formula	symmetry	theory	remark	result	expt.
CoAs2O6	P-31m	HSE06 hybrid DFT	-	calculated direct band gap 4.03 eV	-
LuInO3	P6_3cm	HSE06 hybrid DFT	-	calculated direct band gap 3.55 eV; bandgap calculated with spin–orbit coupling (SOC) 3.33 eV	-
Ba3GeO4	Pmn21	r2SCANh	-	calculated direct band gap 3.55 eV; bandgap calculated with spin–orbit coupling (SOC) 3.54 eV; mass density 5.61 g/cm3; energy above the convex hull of competing phases 137 meV per atom	-
CdAlAsSe	R3m	r2SCAN+rVV10	-	calculated direct band gap 1.62 eV	-
CdInPS	R3m	HSE06 hybrid DFT	-	calculated direct band gap 1.53 eV	-
BaCu2O2	I4_1/amd	r2SCAN+U+rVV10	-	calculated direct band gap 2.17 eV	-
InV2Cl6	P-31m	HSE06 hybrid DFT	-	calculated direct band gap 0.88 eV	-
ordered CdTe0.75Se0.25	Pmm2	HSE06 hybrid DFT	-	calculated direct band gap 1.39 eV; bandgap calculated with spin–orbit coupling (SOC) 1.15 eV	-
Cd(NH2)I	Pmma	HSE06 hybrid DFT	-	calculated direct band gap 3.62 eV	-
CaPbO3	Pnma	PBE0	-	calculated direct band gap 2.45 eV; bandgap calculated with spin–orbit coupling (SOC) 2.43 eV; mass density 7.25 g/cm3; energy above the convex hull of competing phases 25 meV per atom	-
Cd3BeS4	I-42m	HSE06 hybrid DFT	-	calculated direct band gap 2.71 eV; bandgap calculated with spin–orbit coupling (SOC) 2.68 eV	-
PrHfF7	P2_1	HSE06 hybrid DFT	4f levels left out	calculated direct band gap 9.15 eV; bandgap calculated with spin–orbit coupling (SOC) 9.06 eV	-
chalcopyrite CdGeAs2	I-42d	HSE06 hybrid DFT	-	calculated direct band gap 0.44 eV; mass density 5.49 g/cm3; energy above the convex hull of competing phases -24 meV per atom	band gap 0.53 eV (chalcopyrite, 298 K), density 5.6 g/cm³ (chalcopyrite, pycnometric)
Li4GeO4	Cmcm	HSE06 hybrid DFT	-	calculated direct band gap 6.22 eV; bandgap calculated with spin–orbit coupling (SOC) 6.21 eV; mass density 3.19 g/cm3; energy above the convex hull of competing phases -30 meV per atom	-
Ga4GeSb2Te	I-42m	HSE06 hybrid DFT	-	calculated direct band gap 0.90 eV	-
Mg2ZnP2	P3m1	HSE06 hybrid DFT	-	calculated direct band gap 2.24 eV	-
ZnTe	-	HSE06 hybrid DFT	-	calculated direct band gap 2.32 eV; bandgap calculated with spin–orbit coupling (SOC) 2.02 eV	band gap 2.39 eV (2 K)
KTeF5	Pbcm	HSE06 hybrid DFT	-	calculated direct band gap 7.02 eV	-
GaGeO3	P-31m	r2SCANh	-	calculated direct band gap 4.03 eV; mass density 5.13 g/cm3; energy above the convex hull of competing phases 46 meV per atom	-
TlNbO4	C2/c	HSE06 hybrid DFT	-	calculated direct band gap 3.21 eV; bandgap calculated with spin–orbit coupling (SOC) 3.13 eV	-
Bi3AsTe6	R3m	HSE06 hybrid DFT	-	calculated direct band gap 0.68 eV	-
YAgCr2O8	I-4	HSE06 hybrid DFT	-	calculated direct band gap 2.67 eV	-
Cs2Ti4O9	C2/m	HSE06 hybrid DFT	-	calculated direct band gap 4.84 eV; bandgap calculated with spin–orbit coupling (SOC) 4.74 eV	-
ordered Mg0.2Zn0.8Se	P3m1	HSE06 hybrid DFT	-	calculated direct band gap 2.51 eV; bandgap calculated with spin–orbit coupling (SOC) 2.37 eV	-
MgCdO2	R-3m	HSEsol	-	calculated direct band gap 3.52 eV; bandgap calculated with spin–orbit coupling (SOC) 3.02 eV; mass density 6.44 g/cm3; energy above the convex hull of competing phases 56 meV per atom	-
MgGeTeO6	P-31c	HSE06 hybrid DFT	-	calculated direct band gap 5.00 eV; mass density 5.47 g/cm3; energy above the convex hull of competing phases -10 meV per atom	-
Ba3Te2O9	R-3c	HSE06 hybrid DFT	-	calculated direct band gap 4.54 eV	-
Cu2SnSeS2	Cc	r2SCANh	-	calculated direct band gap 0.52 eV; mass density 5.13 g/cm3; energy above the convex hull of competing phases -4 meV per atom	-
KBaGdMo3O12	Cc	r2SCAN+U	-	calculated direct band gap 3.97 eV; bandgap calculated with spin–orbit coupling (SOC) 3.95 eV	-
Tb2Ti2O5S2	I4/mmm	HSE06 hybrid DFT	4f levels left out	calculated direct band gap 1.92 eV; bandgap calculated with spin–orbit coupling (SOC) 1.84 eV	-
Ca3ZnO4	Cm	HSE06 hybrid DFT	-	calculated direct band gap 3.79 eV	-
ordered Mg0.25Hg0.5Cd0.25Te	I-42m	r2SCAN meta-GGA	-	calculated direct band gap 0.70 eV	-